Crystal; Space group; System; Functional; Remark; Result; observed
NiTi7Si8; Pm; ε_biax = -0.75% in the (001) plane; DFT-PBE; -; calculated band gap 0.00 eV; -
W3TiC2; P63/mmc; -; DFT-PBEsol; -; formation energy 0.10 eV/atom; -
Ga2NiLi; Fm-3m; -; SevenNet-l3i5 (machine-learned potential); -; lowest optical phonon at the zone centre (negative if imaginary) 109.5 cm⁻¹; -
cubic barium metatitanate; -; under +5.4% shear between [001] and [110]; DFT-HSE06; -; calculated band gap 2.98 eV; unstrained BaTiO3 (Pm-3m): band gap = 3.41 eV (thermal gap from high-temperature equilibrium conductivity (above 600 C), conductivity minimum vs PO2)
Cs2AgBiBr6 (caesium silver bismuth bromide); P4/mmm; P4/mmm ordered phase, 67% dissimilar pairs; DFT-PBEsol; -; energy relative to the Fm-3m order 33.31 meV/atom; -
half-Heusler HfNiSn; F-43m; -1.5% uniaxial strain along [111]; PET-MAD-S 1.6 (machine-learned potential); -; "energy relative to the unstrained cell 2.452 meV/atom; uniaxial stress, positive in tension -2.830 GPa"; -
HgPd2Ti; Fm-3m; using the TiPd2Zn cell parameters; DFT-PBEsol; without LO-TO splitting; highest zone-center phonon 231 cm-1; -
TaZr3C4; Pm-3m; -; PW91; -; density of states within about 0.2 eV of the Fermi level 0.204 states/eV per atom; -
α-trisilicon tetranitride; P31c; ε_biax = -2% in the (0001) plane; GFN1-xTB (tight binding); -; volume 11.1 Å³/atom; unstrained Si3N4 (P31c): volume = 10.49 Å³/atom (diffraction)
VTi2Hf2N5; I4/mmm; -; MACE-MPA-0 (machine-learned potential); -; volume 10.5 Å³/atom; -
VSr2GaO6; P4/mmm; -; PET-MAD-S 1.6 (machine-learned potential); -; "shear modulus (Hill average) 108.4 GPa; Young's modulus (Hill average) 268.6 GPa; elastic constant C11 315.7 GPa; elastic constant C12 113.3 GPa; elastic constant C13 108.9 GPa; elastic constant C33 256.4 GPa"; -
akimotoite (magnesium metasilicate); R-3; -; DFT-PBE; -; calculated band gap 6.12 eV; MgSiO3 (enstatite, Pbca): band gap = 8.8 eV (300 K, normal-incidence specular reflectance)
TaCrO3F2; Cmcm; -; PBE+U; -; magnetic moment 0.43 μB/atom; -
cubic monostrontium ruthenate; -; -; DFT-PBEsol; -; volume 12.0 Å³/atom; SrRuO3 (Pnma): volume = 12.08 Å³/atom (diffraction)
TaHfCN; P4/mmm; -; DFT-PBEsol; -; "density of states within about 0.2 eV of the Fermi level 0.313 states/eV per atom; mean Fermi velocity 9.087 10⁵ m/s; Drude plasma energy (mean over directions) 8.005 eV; Drude plasma energy (in the basal plane) 7.964 eV; Drude plasma energy (along c) 8.088 eV; resistivity times mean free path, ρλ (mean over directions) 7.332 10⁻¹⁶ Ω m²"; -
NiCo2Pd; P21/m; -; DFT-PBEsol; -; "lattice constant a 5.093 Å; lattice constant b 2.569 Å; lattice constant c 7.063 Å; density 10.17 g/cm³; mean distance to the nearest neighbour 2.443 Å; β of the conventional cell 90.53 °"; -